DFT results

DFT-LDA predicts that the (10-1) surface plane of WGeAs in C2/m, monoclinic has a workfunction of 4.93 eV.
r²SCAN gives Mg15BeB144N16 in R3m, rhombohedral a D_calc of 2.59 g/cm³, an energy above the lowest-energy combination of other phases of 6 meV atom⁻¹ and a cohesive energy of the solid of 6.09 eV per atom.
r2SCAN+rVV10 gives Ba3Sb2S7 in P1, triclinic a net magnetic moment μ of 0.00 Bohr magnetons per atom.
r2SCAN+rVV10 predicts that Li4CrO5 in P-1 has a shear modulus G of 64 GPa and a modulus of elasticity of 151 GPa.
r2SCAN+rVV10 predicts that the (201) surface plane of ThSc3As4 in Cmmm, orthorhombic has a surface energy per unit area of 0.89 J/m^2.
r²SCAN predicts that interstitial Ga in Fe7InN2 in Fm-3m (remark: with one Fe atom pushed out of its site) has a lattice volume expansion due to a single gallium interstitial of 13.2 Å^3.
r2SCAN+rVV10 predicts that VSe2 in P63/mmc (no spin) has an atomic volume of 19.8 Å³ per atom.
r²SCAN gives Nd5Ga3 in I4/mcm, tetragonal an atomic volume of 28.3 Å³ per atom.
r²SCAN predicts that Sc8As3Se4 in C2/m, monoclinic has an elongation ratio of the Wulff shape of 1.04, a flatness of the Wulff construction of 1.03, a Wulff-shape surface energy Σγ_hkl A_hkl/ΣA_hkl of 0.645 J/m^2, a formation energy of a 5-nanometer particle of -1.483 eV per atom and a particle sphericity from the Wulff construction of 0.81.
HSE gives Ag2In2GeS6 in Cc, monoclinic a computed E_g of 2.02 eV. Experimentally, it has an optical gap of 1.96 eV (single crystal, 300 K).
r2SCAN+rVV10 predicts that PbO in Cmcm, orthorhombic has an atomic volume of 19.1 Å³ per atom. Measurements on PbO (P4/nmm) find a volume of 19.83 Å³/atom (295 K, diffraction).
r²SCAN gives the (111) surface plane of Zr4Ni2N in Fd-3m, cubic a ΔE_ads of undissociated H2O at the r²SCAN level of -1.19 eV.